Formula  Symmetry  System  Functional  Volume [Å³ per atom]  expt.
Mg3GaO  #221  -  SevenNet-l3i5 (machine-learned potential)  15  -
PtNi3Al4  #65  -  HSE  12  -
wurtzite magnesium selenide  -  -  DFT-LDA  26  -
ordered Mg0.5Cd0.5S0.5Se0.5  #160  -0.75% biaxial strain in the (0001) plane  PBEsol+D3  24  -
Ti2CuAg3  #187  -  SevenNet-l3i5 (machine-learned potential)  16  -
Al5Sb3Se3  Pmm2  -  DFT-LDA  27  -
tungsten digermanide  #139  -0.75% uniaxial strain along [100]  BEEF-vdW  15  -
HfTa5N6  P-6m2  -  optB86b-vdW  11  -
Mg2AgZn2Hg  #12  +0.75% biaxial strain in the (001) plane  PET-OMat-S (machine-learned potential)  19  -
Ru2PtNi  #65  -  LAK  14  -
SnSi2  I41/amd  -  PET-MAD-S 1.6 (machine-learned potential)  25  -
ordered Mg0.5Hg0.5Se  #122  -  HISS+SOC  27  -
face-centered cubic gold  -  +1.5% uniaxial strain along [001]  HISS  18  unstrained Au (Fm-3m): volume 16.96 Å³/atom (diffraction)
InBiTe2  R3m  -  r²SCAN  36  -
Mg2AgAlSe4  #121  +0.8% biaxial strain in the (001) plane  PET-OMAD-S (machine-learned potential)  25  -
ordered Cd0.5Zn0.5Se0.5Te0.5  #160  -  PET-OMat-S (machine-learned potential)  30  -
Ba5Bi2OSe  #123  -  GGA-PBEsol  37  -
SrBi2O6  P-31m  -  PET-OMat-S (machine-learned potential)  17  volume 15.77 Å³/atom (diffraction)
Y3AlO  #221  -  HISS  21  -
AlBN2  #115  at 6 GPa  SCAN  8  -
ScAg2Al3  P6/mmm  -  HSE  18  -
ordered Mg0.25Zn0.75Se0.75Te0.25  #38  +1.5% biaxial strain in the (001) plane  GAM  28  -
LaNi2P2  I4/mmm  -  GGA-PBEsol  15  volume 15.47 Å³/atom (diffraction)
ordered RbAuSe0.5S0.5  #38  -  r²SCAN  32  -